As measured, unstrained ZrO2 (monoclinic, P21/c) has a highest zone-centre phonon of 757 cm⁻¹ (highest Raman-active mode, Raman spectroscopy). polar orthorhombic zirconia (-0.5% equibiaxial strain in (001)) was studied in PBEsol (remark: without LO-TO splitting), where its highest phonon wavenumber at q = 0 (without LO–TO splitting) equals 719 cm-1.
Within PBEsol, Ba₃ZrTi₂O₉ (barium zirconium titanium oxide) [P4/mmm] (-0.5% equibiaxial strain in (001)) is found to have a lattice parameter a of 4.043 Å, a cell length c of 12.14 Å, a D_calc of 6.219 g/cm3, an average nearest-neighbour interatomic distance of 2.159 Å, a shortest center-to-vertex distance in the O coordination polyhedron of 1.952 Å and a maximum first-shell bond length around oxygen of 2.139 Å.
Within PET-OMAD-S (machine-learned potential), In₄GaP₅ (indium gallium phosphide) [Imm2] is found to have a ΔEf of -0.23 eV atom⁻¹.
Within PBE, Ta₄C₅ (tantalum carbide) [I4/m] is found to have a density of states within about 0.2 eV of the Fermi energy of 0.375 states/eV per atom.
Ge₃As₄ [P4̄3m] was studied in PBE0 (remark: doubtful: the step to a band edge, which was taken from another method's bands, may not hold here), where its calculated bandgap equals 1.27 eV.
Experiment gives Ba3SrNb2O9 (P63/mmc) at ambient pressure a volume of 16.33 Å³/atom (diffraction). Ba₃SrNb₂O₉ (barium strontium niobium oxide) [P6₃/mmc] (2 GPa) was studied in PBE, where its volume equals 16.6 Å³ per atom.
In₂GeSiO₇ [Cm] was studied in SCAN, where its electron effective mass equals 0.30 m₀.
Within PBE, PbSi₄Ge₅ [I4̄m2] (+1% equibiaxial strain in (001)) is found to have a density of states within about 0.2 eV of the Fermi energy of 0.058 states/eV per atom, a strain energy per atom of 1.700 meV/atom and an average in-plane stress (tensile positive) of 1.139 GPa.
Within r2SCAN, β-germanium nitride is found to have a calculated bandgap of 2.67 eV.
Within SevenNet-0+D3(BJ) (machine-learned potential), α-cesium lead iodide [Pm3̄m] is found to have a polycrystalline P-wave velocity of 2.251 km s⁻¹, a vt (polycrystal) of 1.062 km s⁻¹ and a Debye temperature derived from elastic moduli of 96.52 K.
A 2D sheet of MoWSTe₃ was studied in PET-OMAD-S (machine-learned potential), where its mean 2D Young's modulus equals 94.18 N/m.
Within r2SCAN, PbSi5N8 [Pm] (remark: doubtful) is found to have a hole effective mass (harmonic mean over directions) of 1.995 m₀.
ZrMoS₄ (zirconium molybdenum sulfide) [P6̄m2] was studied in PBE+D3(BJ), where its lowest ω_opt(Γ) (< 0 if imaginary) equals 26.19 cm-1.
HfZr₂TiO₈ (hafnium zirconium titanium oxide) [P4̄m2] was studied in PBEsol, where its calculated smallest direct gap equals 2.317 eV.
the Fe-Co-Pt compound Fe₂CoPt₅ [P4/mmm] (constrained to the Fe₂CoNi₅ lattice) was studied in PBEsol, where its degree of spin polarisation around EF equals -20.66 % and its maximum spin magnetic moment on a single atom equals 2.418 μB.
Within PW91, HfZrN₂ (hafnium zirconium nitride) [R3̄m] is found to have a volume of 12.0 Å³ per atom.
calcium carbonate (CaCO₃) [Pnma] (constrained to the PbCO₃ lattice) was studied in HSE06@PBE, where its calculated smallest direct gap equals 6.143 eV.
Within SevenNet-0 (machine-learned potential), TiMoC (titanium molybdenum carbide) [R3m] (remark: without LO-TO splitting) is found to have a highest phonon wavenumber at q = 0 (without LO–TO splitting) of 562 cm-1.
Ta2GaAl [Pmmm] was studied in PBE (remark: doubtful: it includes the strain energy of another functional's geometry), where its ΔEf equals -0.15 eV atom⁻¹.
GaAlO₃ (gallium aluminum oxide) [R3m] was studied in MACE-MPA-0+D3(BJ) (machine-learned potential), where its ΔEf equals -2.50 eV atom⁻¹.
Within SevenNet-l3i5 (machine-learned potential), In₃N₂As [Imm2] (+1% equibiaxial strain in (001)) is found to have a strain energy per atom of 0.950 meV/atom and an average in-plane stress (tensile positive) of 0.768 GPa.
Within r2SCAN, ScTaO4 [Cmc21] (at 5 GPa) is found to have a lattice parameter a of 3.719 Å, a b-axis length of 15.25 Å, a cell length c of 5.152 Å, a D_calc of 6.590 g/cm3, an average nearest-neighbour interatomic distance of 1.943 Å and a shortest center-to-vertex distance in the Sc coordination polyhedron of 2.053 Å.
hcp iridium [P6₃/mmc] (ε_biax = -3% in the (0001) plane, all other strains zero) was studied in PBE, where its density of states within about 0.2 eV of the Fermi energy equals 1.118 states/eV per atom, its average band velocity magnitude at EF equals 5.848 10⁵ m/s, its strain energy per atom equals 72.20 meV/atom and its average in-plane stress (tensile positive) equals -28.95 GPa.
Within r2SCAN, YScAlN₃ (yttrium scandium aluminum nitride) [P3m1] is found to have a single-crystal elastic constant C33 of 450.6 GPa, a single-crystal elastic constant C44 of 127.2 GPa, a νH of 0.252, a polycrystalline P-wave velocity of 8.652 km s⁻¹, a vt (polycrystal) of 4.981 km s⁻¹ and a Debye temperature derived from elastic moduli of 731.3 K.